Task: estimate the revTPSS result for orthorhombic lanthanum gallate (Pnma).
Answer: volume 12 Å³ per atom
In experiments on LaGaO3 (Pnma), the volume is 11.78 Å³/atom (diffraction).

Q: What does r2SCAN give for α-manganese arsenide (P6_3/mmc)?
A: The volume is 17 Å³ per atom.
When MnAs (Pnma) is measured, the volume is 16.73 Å³/atom (diffraction).

Q: What does vdW-DF2 give for Heusler Ni2VSn (Fm-3m)?
A: The formation energy is 0.0 eV per atom.

Task: estimate the B3LYP result for rubidium titanyl phosphate (Pna2_1).
Answer: lattice constant a 13.099 Å, lattice constant b 6.574 Å and lattice constant c 10.633 Å
In the lab, it shows a = 12.963, b = 6.503, c = 10.562 Å (293 K, diffraction, on the paper's own axes).

Task: estimate the r2SCAN+U result for Li3NiCoMnO6 (C2) (remark: without LO-TO splitting).
Answer: highest zone-center phonon frequency 610 cm⁻¹

Task: estimate the OFR2 result for chromium (Im-3m).
Answer: volume 12 Å³ per atom
Experiment gives it a volume of 11.99 Å³/atom (diffraction).

Task: estimate the LDA result for potassium tetracyanomercurate (Fd-3m).
Answer: isotropic shear modulus 2.65 GPa, isotropic Young's modulus 7.63 GPa, isotropic Poisson's ratio 0.441, elastic constant C11 27.2 GPa, elastic constant C12 18.5 GPa and elastic constant C13 18.5 GPa

Q: What does BLYP give for beryllonite (NaBePO4) (P21/c)?
A: The static dielectric constant is 8.

Task: estimate the HSEsol result for delafossite cuprous chromite.
Answer: bulk modulus 185 GPa
Experiment gives it a bulk modulus of 156 GPa (3-layer polytype, powder, synchrotron XRD in diamond anvil cell).

Q: What does r2SCAN+rVV10 give for iridium trisilicide (P6_3mc)?
A: The formation energy is 0.1 eV per atom.

Task: estimate the PBE result for monoclinic zirconium dioxide (P2_1/c).
Answer: lattice constant a 5.190 Å, lattice constant b 5.242 Å, lattice constant c 5.379 Å and cell angle β 99.68 degrees
As measured, it has a = 5.147, b = 5.204, c = 5.313 Å (X-ray powder diffraction, on the paper's own axes).

Q: What does MS2 give for black orthorhombic cesium lead triiodide?
A: The formation energy is -1.0 eV per atom.
Measurements on CsPbI3 (Pnma) find a formation enthalpy of -538.9 kJ/mol (solution calorimetry in DMSO).

Task: estimate the r2SCAN0 result for chromium germanium carbide MAX phase (P6_3/mmc).
Answer: bulk modulus 172 GPa
In experiments on Cr2GeC (P63/mmc), the bulk modulus is 182 GPa (compression to 50 GPa).

Task: estimate the RPBE result for ZrCl4 (P2/c) (remark: it relaxed far from the starting structure).
Answer: volume 41 Å³ per atom
In experiments on it, the volume is 27.82 Å³/atom (diffraction).

Task: estimate the rVV10 result for CoF2 (P42/mnm).
Answer: spin moment of Co 2.51 μB
Experimentally, CoF2 (P42/mnm) has an ordered moment of 2.57 μB (rutile, powder, for Co, neutron diffraction).

Q: What does PBE give for Ba2BiInS5 (Cmc2_1)?
A: The formation energy is -1.3 eV per atom.

Task: estimate the r2SCAN+rVV10 result for cubic diamond (carbon) (remark: without LO-TO splitting).
Answer: highest zone-center phonon frequency 1326 cm⁻¹
Experimentally, C (Fd-3m) has a highest zone-centre phonon of 1332 cm⁻¹ (diamond, single crystal, T2g, Raman).

Task: estimate the evGW0 result for Zn2MoO4(TeO3) (P21) (on the r2SCAN structure).
Answer: computed least direct gap 6.15 eV

Q: What does vdW-DF3-opt2 give for hexagonal Pd2Ge (P-62m)?
A: The formation energy is -0.5 eV per atom.

Q: What does PBEsol give for K3Cu3Th2S7 (Cmcm)?
A: The volume is 23 Å³ per atom.
As measured, K3Cu3Th2S7 (Pbcn) has a volume of 23.32 Å³/atom (273 K, diffraction).

Task: estimate the r2SCAN+rVV10 result for CeCoIn5 (P4/mmm).
Answer: spin moment of Ce 0.96 μB and spin moment of Co 0.98 μB

Task: estimate the LAK result for xenotime-type lutetium phosphate.
Answer: lattice constant a 6.830 Å and lattice constant c 5.989 Å
Measurements on LuPO4 (I41/amd) find a = 6.785, c = 5.947 Å (xenotime, single crystal, single-crystal X-ray diffraction).

Task: estimate the rev-vdW-DF2 result for zinc-blende GaSb (F-43m) (remark: without LO-TO splitting).
Answer: highest zone-center phonon frequency 212 cm⁻¹
In the lab, it shows a highest zone-centre phonon of 226 cm⁻¹ (by Raman scattering, on a bulk sample).

Q: What does AM05 give for C1b MnNiSb?
A: The lattice constant a is 5.815 Å.
Experimentally, it has a = 5.915 Å (MgAgAs type).

Task: estimate the r2SCAN+rVV10 result for BaLa2In2Se7 (Pbam).
Answer: lattice constant a 12.138 Å, lattice constant b 12.955 Å and lattice constant c 4.207 Å

Q: What does r2SCAN+rVV10 give for indium arsenide?
A: The volume is 28 Å³ per atom.
Measurements on InAs (F-43m) find a volume of 27.79 Å³/atom (diffraction).

Q: What does HSE06 give for X2-YSO?
A: The electronic permittivity is 3.15.
In experiments on it, the electronic permittivity is 3.16 (greatest principal value, infrared generalized ellipsometry).

Task: estimate the r2SCAN result for wurtzite AlN (P63mc).
Answer: lattice constant c 4.979 Å
Experimentally, AlN (P63mc) has a = 3.111, c = 4.974 Å (hexagonal, ceramic, after sintering at 4.95 GPa and 1700 C, X-ray diffraction).

Q: What does vdW-DF-cx give for NbBr5 (P-1)?
A: The volume is 31 Å³ per atom.
In experiments on it, the volume is 30.28 Å³/atom (215 K, diffraction).

Q: What does optB86b-vdW give for PrFe4P12 (Im-3) (remark: 4f moments left out)?
A: The net magnetic moment is 0.0 μB per atom.

Q: What does AM05 give for mullite-type BiMn2O5?
A: The spin moment of Mn is 2.91 μB.

Task: estimate the r2SCAN+D3 result for fluorite-type LaH2 (Fm-3m).
Answer: volume 15 Å³ per atom
Experimentally, it has a volume of 15.09 Å³/atom (diffraction).